CuGaOSe (R3m), at 6 GPa / revPBE / DOS within ~0.2 eV of EF 0.370 states/eV per atom / average band velocity magnitude at EF 3.062 10⁵ m/s
GeSb2Se4 (No. 119), P = 2 GPa / revPBE / atomic volume 27.0 Å³ per atom
SnTi4C3Ge2 (No. 156) / DFT-PBE / atomic volume 16.9 Å³ per atom
InVTe4 (No. 187), FM ordering / DFT (LDA) (remark: doubtful) / E_form -0.08 eV per atom
TaVO5 (Pm) / DFT-r2SCAN (remark: doubtful: it includes the strain energy of another functional's geometry) / E_form -2.71 eV per atom
K2NiF4-type Sr2RuO4, (001) biaxial strain, ε = -4.5% / CHGNet 0.3.0 (machine-learned potential) / atomic volume 13.4 Å³ per atom [measured: unstrained Sr2RuO4 (I4/mmm): volume 13.55 Å³/atom (100 K, diffraction)]
half-Heusler LiZnP, uniaxial [110] strain of +1.5% / DFT-PBEsol / static k value 15.5 [measured: unstrained LiZnP (zincblende, F-43m): static permittivity 9.6]
Fe2Si (No. 164) / DFT-r2SCAN (remark: doubtful: it includes the strain energy of another functional's geometry) / E_form -0.18 eV per atom [measured: Fe2Si (phase not stated): formation enthalpy -77.9 kJ/mol]
Rb2LiCrF6 (No. 225) / DFT-r2SCAN / magnetic moment 0.30 μ_B/atom
zinc-blende SiGe (F-43m), -1.6% biaxial strain in the (001) plane / DFT-PBE / theoretical direct gap Eg,dir 1.806 eV
Zn2NBr (No. 62), (100) biaxial strain, ε = +1.2% / DFT-PBE / length of lattice vector a 6.219 angstrom / unit-cell parameter b 6.245 angstrom / c lattice constant 7.867 angstrom / crystal density 4.884 g/cm3 / average nearest-neighbour interatomic distance 2.091 angstrom / distance from nitrogen to the closest atom in its first coordination shell 1.898 angstrom
TiMoSe2Te2 (No. 6) / PBE+D3(BJ) / length of lattice vector a 5.985 angstrom / unit-cell parameter b 3.456 angstrom / c lattice constant 13.16 angstrom / crystal density 6.872 g/cm3 / average nearest-neighbour interatomic distance 2.598 angstrom / interaxial angle β in the conventional cell 98.53 °
YSc4GaN6 (Cm), -0.5% biaxial strain in the (100) plane / DFT-r2SCAN / atomic volume 11.7 Å³ per atom
InBNAs (R3m), on the lattice of GaBNAs / PET-MAD-S 1.6 (machine-learned potential) / lowest zone-center optical phonon frequency (negative if imaginary) 93.24 cm^-1
Ni4AgCuSn2 (No. 6), +3% [001]/[010] shear strain / PW91 / DOS within ~0.2 eV of EF 0.589 states/eV per atom
TaNbC2 (P4/mmm) / DFT-PBE / DOS within ~0.2 eV of EF 0.338 states/eV per atom / average band velocity magnitude at EF 8.460 10⁵ m/s / direction-averaged Drude plasma frequency 7.647 eV / unscreened plasma energy in the basal plane 7.609 eV / Drude plasma energy ħω_p along the c axis 7.722 eV / (ρλ)_avg over directions 7.275 10⁻¹⁶ Ω m²
GaAl2B3As6 (No. 156) / DFT (LDA) / E_form 0.00 eV per atom
Tl2CdGeTe4 (No. 121), uniaxial [001] strain of -2% / PET-MAD-S 1.6 (machine-learned potential) (remark: without LO-TO splitting) / highest-frequency Γ mode without LO–TO splitting 218 cm^-1
WCrO6 (No. 4) / DFT-PBEsol (remark: doubtful) / CBM effective mass 1.04 mₑ
Ta4WMo3N8 (No. 12) / PET-OMat-S (machine-learned potential) / E_form -0.74 eV per atom
Hg2SeTe (No. 156), uniaxial [11-20] strain of +1.2% / DFT-PBEsol / average strain perpendicular to the loading direction -0.447 %
In5P4As (No. 82) / DFT-PBE / theoretical energy gap 0.27 eV
Ge2BiSb3Te8 (No. 8) / DFT-r2SCAN / E_form 0.03 eV per atom
PtPdSi (No. 38) / DFT-PBEsol / length of lattice vector a 3.554 angstrom / unit-cell parameter b 11.06 angstrom / c lattice constant 6.476 angstrom / crystal density 12.90 g/cm3 / average nearest-neighbour interatomic distance 2.437 angstrom / distance from palladium to the closest atom in its first coordination shell 2.380 angstrom
MgCdGa4O8 (F-43m), -2% uniaxial strain along [110] / AM05 / theoretical energy gap 2.30 eV
Al3As2Sb (No. 156) / DFT-PBEsol / CBM effective mass 0.19 mₑ
half-Heusler IrMnSb, (111) biaxial strain, ε = +1.5% / DFT-PBEsol / length of lattice vector a 6.060 angstrom / crystal density 11.02 g/cm3 / average nearest-neighbour interatomic distance 2.595 angstrom / distance from manganese to the closest atom in its first coordination shell 2.586 angstrom / d_max from Mn to its first coordination shell 2.636 angstrom / out-of-plane strain ε⊥ for the (111) orientation -1.559 % [measured: unstrained IrMnSb (F-43m): a = 6.164 Å (powder)]
TiSn3S7Se (P3m1) / PBE+D3(BJ) / length of lattice vector a 3.617 angstrom / c lattice constant 23.33 angstrom / crystal density 4.444 g/cm3 / average nearest-neighbour interatomic distance 2.550 angstrom / distance from sulfur to the closest atom in its first coordination shell 2.439 angstrom / d_max from S to its first coordination shell 2.570 angstrom
RbGeBrI2 (No. 8), uniaxial [001] strain of +3.6% / GW (G₀W₀@PBE) / theoretical direct gap Eg,dir 1.470 eV
Hf2WMoN4 (No. 12), P = 1.5 GPa / AM05 / DOS within ~0.2 eV of EF 0.247 states/eV per atom
TaNbP2 (No. 7) / DFT-PBEsol / atomic volume 15.5 Å³ per atom
Y2NiSiO6 (No. 123), fixed La2NiSiO6 cell / DFT-PBE / DOS within ~0.2 eV of EF 0.173 states/eV per atom / spin polarization around the Fermi energy -43.34 % / maximum atom-resolved spin moment 0.535 Bohr magnetons